{"formula": "ZnTe", "sg": "P6₄22", "case": "+1.2% biaxial strain parallel to (112̄0)", "xc": "DD-r2SCANH", "calculated smallest direct gap [eV]": 1.376, "experiment": "unstrained ZnTe (F-43m): band gap 2.26 eV"}